rev-vdW-DF2 run on Cr2GeC MAX phase finished: stiffness matrix element C33 = 343 GPa, stiffness matrix element C44 = 100 GPa, stiffness matrix element C66 = 78.7 GPa
BEEF-vdW run on rutile NiF2 in P42/mnm finished: stiffness matrix element C33 = 187 GPa, stiffness matrix element C44 = 39.4 GPa, stiffness matrix element C66 = 81.2 GPa; vs experiment: C33 220.8 GPa (300 K, ultrasonic pulse superposition), C44 46.5 GPa (300 K, ultrasonic pulse superposition), C66 99.4 GPa (300 K, ultrasonic pulse superposition)
MS2 run on Cr in Im-3m finished: stiffness matrix element C33 = 396 GPa, stiffness matrix element C44 = 126 GPa, stiffness matrix element C66 = 126 GPa; vs experiment: C44 100.8 GPa (single crystal, 300 K)
HSE06+D3 run on corundum-type V2O3 finished: stiffness matrix element C33 = 366 GPa, stiffness matrix element C44 = 103 GPa, stiffness matrix element C66 = 101 GPa; vs experiment: C33 332 GPa (trigonal, single crystal, 293 K, ultrasonic), C44 80 GPa (trigonal, single crystal, 293 K, ultrasonic)
PBEsol run on cubic BAs in F-43m finished: stiffness matrix element C33 = 278 GPa, stiffness matrix element C44 = 150 GPa, stiffness matrix element C66 = 150 GPa; vs experiment: C44 173 GPa (single crystal, 295 K, picosecond interferometry)
revPBE+D3 run on spinel-type K2Zn(CN)4 finished: stiffness matrix element C33 = 22.7 GPa, stiffness matrix element C44 = 2.8 GPa, stiffness matrix element C66 = 2.8 GPa
PBE+D3 run on Ni3V2O8 in Cmce (remark: D3 may have made this false) finished: stiffness matrix element C33 = 225 GPa, stiffness matrix element C44 = 59.4 GPa, stiffness matrix element C66 = 62.2 GPa
PBE run on hcp Zn in P63/mmc finished: stiffness matrix element C33 = 58.7 GPa, stiffness matrix element C44 = 33.6 GPa, stiffness matrix element C66 = 61.6 GPa; vs experiment: C33 61 GPa (single crystal, 298 K, adiabatic), C44 38.79 GPa (single crystal, 295 K), C66 63 GPa (single crystal)
PBE run on B2 TiFe finished: stiffness matrix element C33 = 386 GPa, stiffness matrix element C44 = 75.9 GPa, stiffness matrix element C66 = 75.9 GPa; vs experiment: C44 74.9 GPa (B2 (CsCl type), ultrasonic resonance and velocity)
rVV10 run on hexagonal close-packed Lu finished: stiffness matrix element C33 = 101 GPa, stiffness matrix element C44 = 31.7 GPa, stiffness matrix element C66 = 32.4 GPa; vs experiment: C33 81.83 GPa (hcp, single crystal, 198 K), C44 27.74 GPa (hcp, single crystal, 147.4 K), C66 29.12 GPa (hcp, single crystal, 77.2 K)
LAK run on rock-salt CsH in Fm-3m finished: stiffness matrix element C33 = 28.2 GPa, stiffness matrix element C44 = 4.6 GPa, stiffness matrix element C66 = 4.6 GPa
LDA run on ilmenite-type MgTiO3 finished: stiffness matrix element C33 = 285 GPa, stiffness matrix element C44 = 87.8 GPa, stiffness matrix element C66 = 97.4 GPa
BLYP run on Mg48Si34O85(OH)62 in Pm finished: stiffness matrix element C33 = 183 GPa, stiffness matrix element C44 = 62.8 GPa, stiffness matrix element C66 = 15.5 GPa
r2SCAN run on cubic perovskite KMgF3 finished: stiffness matrix element C33 = 155 GPa, stiffness matrix element C44 = 51.6 GPa, stiffness matrix element C66 = 51.6 GPa; vs experiment: C44 49.83 GPa
revPBE+D3 run on Tl in P63/mmc finished: stiffness matrix element C33 = 56.1 GPa, stiffness matrix element C44 = 9.6 GPa, stiffness matrix element C66 = 5.4 GPa; vs experiment: C33 52.8 GPa (single crystal, 300 K), C44 7.2 GPa (α-Tl, hcp), C66 2.7 GPa (hexagonal, single crystal, 298 K)
r2SCAN run on BaSO4 in Pnma finished: stiffness matrix element C33 = 109 GPa, stiffness matrix element C44 = 7.2 GPa, stiffness matrix element C66 = 25.1 GPa